Formula; Space group; System; Functional; Remark; Result; experiment
TaNi2; I4/mmm; -; TASK; -; density of states within about 0.4 eV of the Fermi level 0.387 states/eV per atom; -
K2Sn2PSb; P3m1; on the lattice of Rb2Sn2PSb; LDA; without LO-TO splitting; top optical phonon 272 cm-1; -
Rb2AgAlBr6; Fm-3m; on the lattice of Rb2AgAlCl6; PBEsol+D3(BJ); -; calculated band gap 1.12 eV; -
Cs5AgCl4; I4/mmm; -; PBEsol; -; calculated band gap 1.37 eV; -
WPt2In; P4/mmm; -; HSE06; -; "density of states within about 0.2 eV of the Fermi level 0.430 states/eV per atom; shear modulus (Hill average) 57.16 GPa; Young's modulus (Hill average) 157.6 GPa; elastic constant C11 309.8 GPa; elastic constant C12 158.4 GPa; elastic constant C13 175.7 GPa"; -
In3Ga2AsSb4; R3m; -2.25% uniaxial strain along [0001], other dimensions held; PET-OMAD-S (machine-learned potential); -; "energy relative to the unstrained cell 4.299 meV/atom; uniaxial stress, positive in tension -2.029 GPa"; -
RaPbSO6; P312; -; LDA; -; "mean electronic relative permittivity 4.220; long-wavelength refractive index (mean over directions) 2.054"; -
TlGaSSe; R3m; -; rev-vdW-DF2; doubtful: it includes the strain energy of another functional's geometry; energy of formation -0.35 eV/atom; -
MgZnS2; Pna21; -; HISS; -; calculated band gap 4.58 eV; -
calcium carbide-II; C2/c; -; HSE06; -; volume 16.2 Å³/atom; CaC2 (P-1): volume = 16.32 Å³/atom (diffraction)
Rb2Na2ThO4; C2/m; -; r2SCAN; -; volume 19.6 Å³/atom; -
Zr4PdZn; Cmmm; -; r2SCAN; -; energy of formation -0.35 eV/atom; -
MgZnK2F6; Fm-3m; on the lattice of MgZnTl2F6; PBEsol; -; "lowest optical phonon at the zone centre (negative if imaginary) 70.06 cm⁻¹; mean electronic relative permittivity 2.218; long-wavelength refractive index (mean over directions) 1.489; birefringence (extraordinary less ordinary index) 0.000"; -
Mg3Ca; I4/mmm; -; HSE06; -; calculated band gap 0.00 eV; -
Zr2GaSb3; P-4m2; -; SCAN; -; energy of formation -0.66 eV/atom; -
YPd6Zn; P4/mmm; -; MACE-MPA-0 (machine-learned potential); -; bulk modulus 120 GPa; -